First-principles data

Crystal	Space group	Functional	Volume [Å³ per atom]	experiment
BaAg₄Al₄	No. 97	r2SCAN	22	-
FeWO₃N	No. 2	r2SCAN+U	11	-
CuAgAsP₃	No. 2	r2SCAN+rVV10	18	-
TlPbF3	R3m	r2SCAN+rVV10	20	-
LuAg₃Te₃	No. 148	r2SCAN+rVV10	27	-
HfTa₅C₃	No. 157	r2SCAN	14	-
Cu₂CdO₄	No. 131	r2SCAN+U	12	-
InAlO₃	No. 33	r2SCAN	11	-
Al₃BC	No. 194	HSE06	12	-
ZnGaSnAs₃	No. 4	r2SCAN+rVV10	24	-
L12 Cu₃Ag	-	r2SCAN	13	-
LiTiO₂	No. 26	r2SCAN	9	-
Cs4CoTiO6	Amm2	r2SCAN+U	23	-
iron(II) oxide	No. 40	r2SCAN+U	10	FeO (R-3m): volume = 10.07 Å³/atom (8 K, diffraction)
TiW₁₈O₃₈	No. 143	r2SCAN	11	-
aluminum oxyfluoride	No. 160	r2SCAN+rVV10	10	-
cadmium iodate	No. 4	r2SCAN+rVV10	15	Cd(IO3)2 (P212121): volume = 15.86 Å³/atom (diffraction)
LaCuO₂	No. 194	r2SCAN	18	LaCuO2 (R-3m): volume = 18.10 Å³/atom (diffraction)
MgAs₄	No. 92	r2SCAN	23	volume = 22.91 Å³/atom (diffraction)
BeSiO3	Ibam	r2SCAN	11	-
Ba₆SrZr(BO₃)₆	No. 148	r2SCAN	15	-
aluminum antimonide	No. 58	r2SCAN+rVV10	30	AlSb (F-43m): volume = 28.86 Å³/atom (diffraction)
Lu3Se2S2	C2/m	r2SCAN+rVV10	23	-
Pt₂SiS₆	No. 12	r2SCAN+rVV10	19	-
ordered Hf₀.₅Zr₀.₅Cl₄	No. 5	r2SCAN	27	-
V₂FeNiGe₂	No. 115	r2SCAN	14	-
Nb2CuZn3Ga2	Fmmm	r2SCAN	15	-
Ba₂CrO₄	No. 62	r2SCAN+U	17	Ba2CrO4 (Pna21): volume = 16.76 Å³/atom (diffraction)
NdTiNbO₆	No. 143	r2SCAN	13	-
Li₃CaB₆C₆	No. 162	r2SCAN	9	-
Mg₂RuIrO₆	No. 146	r2SCAN	10	-
B₂AsP	No. 115	HSE06	13	-